Simulation summary

With HSEsol, we obtain for NiPtAl4 (Pmmn) (superlattice with 2/2 periodicity) a density of states within about 0.4 eV of the Fermi level of 0.330 states/eV per atom. Calculations on CrNi4 (I4/m) with MS0 (remark: doubtful: a missing or small moment may come from starting with too little spin, or none) yield a density of states within about 0.4 eV of the Fermi level of 1.242 states/eV per atom. With DFT (LDA), we obtain for Nb2Fe (I4/mmm) a calculated band gap of 0.0 eV. Calculations on ordered LaCoSi1.5Ge1.5 (Pmn21) (superlattice with 2/2 periodicity) with DFT (r2SCAN) yield a mean distance from Ge to its nearest neighbour of 2.333 Å. Calculations on Cu3FeS4 (P-43m) with PBEsol+DMFT yield a largest lasting moment of a d shell in the paramagnet of 2.180 μB and a largest instantaneous moment of a d shell of 2.583 μB. With BEEF-vdW, we obtain for TiNbAl2 (P4/mmm) (2 + 2 superlattice) a volume of 16 Å³ per atom. Calculations on TiCo2Al2 (R3m) with TM yield a magnetic moment of 0.3 μB per atom. With hybrid DFT (HSE06), we obtain for Sc2Ru3Co (R-3m) (remark: doubtful: the cells may be in different spin or electronic states, so their differences needn't come from the stated change) a magnetic moment of 0.1 μB per atom. With SevenNet-0 (machine-learned potential), we obtain for KNaIn2As2 (P21/m) (2 + 2 superlattice) a formation energy of -0.4 eV per atom. With DFT (r2SCAN), we obtain for Ti4Ni3Pt3 (C2/m) (superlattice with 2/2 periodicity) a volume of 14 Å³ per atom. With PET-OMAD-S (machine-learned potential), we obtain for V4PdIn (Cmmm) an elastic Debye temperature of 366.7 K. With PBEsol+DMFT, we obtain for MnCoPtAl (F-43m) a calculated band gap of 0.0 eV. With DFT (r2SCAN), we obtain for BaCaCuZn4Ge3 (Pmm2) (superlattice with 1/1 periodicity) a density of states within about 0.4 eV of the Fermi level of 0.311 states/eV per atom. Calculations on LaBrClI (Pm) (1 + 1 superlattice) with MACE-MPA-0 (machine-learned potential) yield a volume of 33 Å³ per atom. With DD-RSH-CAM, we obtain for ordered AgAl0.5Ga0.5S2 (P3m1) (superlattice with 3/3 periodicity) a calculated band gap of 2.2 eV. Measurements on SnS (Pnma) find a volume of 24.31 Å³/atom (diffraction). Calculations on alpha-SnS with r2SCAN+rVV10 yield a volume of 25 Å³ per atom. Calculations on HfLi2AgAuHg (Pm) (1 + 1 superlattice) with DFT (r2SCAN) yield a density of states within about 0.4 eV of the Fermi level of 0.384 states/eV per atom. With DFT (r2SCAN), we obtain for ZrTaSiGe3 (Pmm2) (superlattice with 2/2 periodicity) a mean distance from Zr to its 10 nearest neighbours of 2.932 Å. With DFT (r2SCAN), we obtain for RhPt2AlGa (Cmmm) (superlattice with 2/2 periodicity) a calculated band gap of 0.0 eV. Calculations on a sheet of GeP (two layers, parallel, P over a deeper P) with rVV10 yield an ionization energy of 5.2 eV. Calculations on ordered ZrSi0.5Ge1.5 (Amm2) with HISS yield a calculated band gap of 0.0 eV. Calculations on ordered CoZnSn0.5Ge0.5 (Amm2) (superlattice with 1/1 periodicity) with DFT (r2SCAN) yield a calculated band gap of 0.0 eV. Calculations on Ti6AlSn (P-6m2) (superlattice with 1/1 periodicity) with PET-MAD-S 1.6 (machine-learned potential) yield a volume of 17 Å³ per atom. Calculations on PdPtSi (P4/nmm) (1 + 1 superlattice) with WC yield a density of states within about 0.4 eV of the Fermi level of 0.312 states/eV per atom. With PET-OMAD-S (machine-learned potential), we obtain for VAgAu (C2/m) (2 + 2 superlattice) a bulk modulus of 131 GPa. With vdW-DF-cx, we obtain for CaAu3Ga (I4mm) (remark: doubtful: it includes the strain energy of another functional's geometry) a formation energy of -0.5 eV per atom. With hybrid DFT (HSE06), we obtain for CsK2Au3As2 (R-3m) a density of 6.609 g/cm³, a mean distance to the nearest neighbour of 2.905 Å, a lattice constant a of 6.320 Å, a lattice constant c of 20.74 Å and a mean distance from K to its 14 nearest neighbours of 3.697 Å. Experiment gives Ag3Sn (Pmmn) a volume of 18.49 Å³/atom (diffraction). Calculations on Ag3Sn (Imm2) with DFT (r2SCAN) yield a volume of 19 Å³ per atom. Calculations on NaLiSc2S4 (P3m1) (2 + 2 superlattice) with AM05 yield an electron effective mass of 0.80 electron masses. Calculations on an ultrathin sheet of SnHgSe2 (parallel bilayer, Se-on-Se stacking) with PET-OMat-S+D3(BJ) (machine-learned potential) yield a binding energy of the two layers of 0.202 J/m². With DFT (r2SCAN), we obtain for TaTi (P4/nmm) (superlattice with 4/4 periodicity) a density of states within about 0.4 eV of the Fermi level of 1.640 states/eV per atom. With DFT (r2SCAN), we obtain for TaTiCo6 (P4/nmm) (superlattice with 2/2 periodicity) (remark: doubtful) a magnetic moment of 0.7 μB per atom.